Task: estimate the PET-OMAD-S (machine-learned potential) result for trigonal TaWCN in P31m.
Answer: bulk modulus B 343 GPa

Q: What does r²SCAN+rVV10 give for trigonal TiS₂ in P3̄m1 (biaxially strained by +1.5% in the (0001) plane)?
A: The cell volume per atom is 19.7 Å³ per atom.
In experiments on unstrained TiS2 (P-3m1), the volume is 18.96 Å³/atom (diffraction).

Task: estimate the rSCAN result for hexagonal Hf₆VSiC₄ in P6̄m2.
Answer: density of states within about 0.4 eV of the Fermi energy 0.448 states/eV per atom, spin polarization near the Fermi level 11.62 % and largest local spin magnetic moment μ_spin 1.804 Bohr magnetons

Q: What does LDA (VWN) give for trigonal Sc₂Ge₂Se₅ in P3̄m1?
A: The theoretical smallest valence-to-conduction band gap at the same k-point is 0.717 eV.

Task: estimate the RPBE result for orthorhombic Sn₂SiGe₃ in Imm2 (biaxially strained by -0.5% in the (001) plane).
Answer: density of states within about 0.2 eV of the Fermi energy 0.041 states/eV per atom

Q: What does PBEsol give for tetragonal SnO₂ in P4₂/nmc?
A: The a is 3.559 Å, the c is 5.403 Å, the crystal density is 7.314 g/cm3 and the mean nearest-neighbor separation is 2.034 Å.
Measurements on SnO2 (P42/mnm) find a density of 6.95 g/cm³ (298 K).

Task: estimate the PBE+D3(BJ) result for monoclinic Mo₄S₃Se₄Te in Pm (uniaxial strain ∥ [010]: +1%, transverse dimensions constant).
Answer: mean nearest-neighbor separation 2.470 Å, shortest Se nearest-neighbour distance 2.523 Å and distance from selenium to the furthest atom in its first coordination sphere 2.540 Å

Task: estimate the SevenNet-l3i5 (machine-learned potential) result for BePdF6 in R-3 (-2.4% biaxial strain in the (0001) plane).
Answer: energy relative to the unstrained structure 3.312 meV/atom and mean in-plane normal stress in the tension-positive convention -2.202 GPa